DFT results

| compound | space group | case | experiment | theory | remark | result |
|---|---|---|---|---|---|---|
| CO₂ | R3̄m | at 1.5 GPa | CO2 (Pa-3) at ambient pressure: volume = 14.82 Å³/atom (150 K, diffraction) | HSE06+D3 | - | cell volume per atom 13 Å³ per atom |
| CsScH2P2O8 | P21/c | +1.5% uniaxial strain along [100] | - | DFT-r2SCAN | - | first-shell P bond distance (max.) 1.607 angstrom; strain averaged over the two transverse directions -0.425 % |
| VSe | P6₃/mmc | +2% biaxial strain in the (0001) plane | - | DFT-r2SCAN | not the ground state | magnetization M 1.5 Bohr magnetons per atom |
| Cs2TaBr6 | Fm-3m | - | - | DFT-PBEsol | - | min. optical phonon freq. at Γ (imag. as negative) 39.44 cm-1 |
| MnCo₄Al₂Cd | Pmmm | - | - | r²SCAN+rVV10 | - | magnetization M 0.8 Bohr magnetons per atom |
| La3Au3Bi4 | I-43d | at 2 GPa | - | DFT-HSE06 | - | computed Eg^dir 0.837 eV |
| CoPtSi | P4/nmm | - | - | DFT-r2SCAN | - | computed energy gap 0.0 eV |
| NbVB2 | P-1 | - | - | PET-OMat-S (machine-learned potential) | - | cell volume per atom 10 Å³ per atom |